PBEsol+DMFT predicts that a sheet of Mn2SSe2 (two layers, parallel, Se over Se) has a largest local d moment surviving at long times in the paramagnet of 3.811 μB and an instantaneous d-shell moment (maximum over sites) of 3.952 μB.

r²SCAN predicts that Sc2Fe2CoAl (C2/m, no. 12) has a magnetic moment of 0.65 μB/atom.

PBEsol predicts that Ga4P2AsSb (I-4) has an E_f of -0.28 eV per atom.

PBEsol+DMFT gives Na2ZnFeF6 (C2/m, no. 12) (periodic 1/1 multilayer) a largest local d moment surviving at long times in the paramagnet of 3.917 μB and an instantaneous d-shell moment (maximum over sites) of 3.927 μB.

vdW-DF-cx gives Ga2TeS (P63mc, no. 186) a calculated band-gap energy of 0.75 eV.

r²SCAN gives TaZrInAl (P4mm) an E_f of -0.25 eV per atom.

rev-vdW-DF2 gives HfW2N (P4/nmm, no. 129) (remark: doubtful: it includes the strain energy of another functional's geometry) an E_f of -0.92 eV per atom.

PET-OMat-S (machine-learned potential) gives LaPrS2Cl2 (P4mm) (1 + 1 superlattice) a bulk modulus of 69 GPa.

r²SCAN predicts that Nb2Ta2Co6AgIr (R3m) (1 + 1 superlattice) has a DOS near EF (about ±0.4 eV) of 1.266 states/eV per atom.

r²SCAN predicts that zirconium monosulfide (ZrS) (P63/mmc, no. 194) has a ρ of 5.779 g/cm3, an average nearest-neighbor distance of 2.642 Å, a lattice constant a of 3.401 Å, a unit-cell parameter c of 7.074 Å and a mean Zr–neighbor distance (6 nearest neighbors) of 2.642 Å.

PBEsol gives Mg2Hg4S4TeSe (Cm, no. 8) (remark: doubtful: the gap is so narrow that the bands may be inverted) a directional harmonic mean hole mass ⟨1/mh*⟩⁻¹ of 0.113 m_0.

r²SCAN predicts that Ba2CaMgPb2 (P21/c, no. 14) (periodic 2/2 multilayer) has a calculated band-gap energy of 0.28 eV.

r²SCAN gives CuAl2-type Ta2Ni (I4/mcm, no. 140) (remark: doubtful: two programs disagree under PBEsol) a k (589 nm) of 3.740 and a k (193 nm) of 2.478.

mBJ gives Ru2P2SeS (Pc, no. 7) (periodic 2/2 multilayer) a conduction-band effective mass of 1.25 m_0.

PBEsol gives Fe3Ir4Cu (P4/mmm, no. 123) (remark: not the ground state) an E_f of 0.02 eV per atom.

SG4 predicts that SnPbMg2Se2Te2 (P3m1, no. 156) (periodic 2/2 multilayer) (remark: doubtful) has a conduction-band effective mass of 0.32 m_0.

optB86b-vdW gives Mn4FeCoGe2 (P-4m2, no. 115) (periodic 1/1 multilayer) (remark: doubtful: the average over energy may be far from the value at the Fermi level itself, and can even change the other way) a DOS spin polarization near EF of 59.00 %.

LDA gives Rb2K2ZnCdPbSn (Cm, no. 8) (periodic 1/1 multilayer) (remark: doubtful: it includes the strain energy of another functional's geometry) an E_f of -0.15 eV per atom.

SevenNet-0 (machine-learned potential) predicts that AlB2-type yttrium diboride (P6/mmm, no. 191) has a volume per atom of 12.2 A^3/atom. Experimentally, it has a volume of 12.12 Å³/atom (diffraction).

MACE-MPA-0 (machine-learned potential) predicts that RhSiS (P21/c, no. 14) has a VRH shear modulus G of 44.56 GPa, a Young's modulus E in the Hill approximation of 116.3 GPa, a Γ-point frequency of the computational cell's topmost phonon branch of 317.2 cm-1, a νH of 0.304, a longitudinal sound velocity vl (polycrystalline) of 5.298 km/s and a transverse sound velocity vt of the polycrystalline aggregate of 2.809 km/s.

PET-OMat-S (machine-learned potential) gives HfZrTi2Ir2 (Pmma) (2 + 2 superlattice) a volume per atom of 17.5 A^3/atom.

HSE06 predicts that MgCoNiIn (F-43m, no. 216) has a DOS near EF (about ±0.4 eV) of 0.320 states/eV per atom, a DOS spin polarization near EF of -12.93 % and a highest spin magnetic moment among all atomic sites of 1.783 μB.

AM05 predicts that Mo4AlRuN2 (P-6m2) (1 + 1 superlattice) has a DOS near EF (about ±0.4 eV) of 0.684 states/eV per atom.

PBEsol predicts that AgInSeS (R-3m, no. 166) (periodic 2/2 multilayer) has a volume per atom of 20.4 A^3/atom.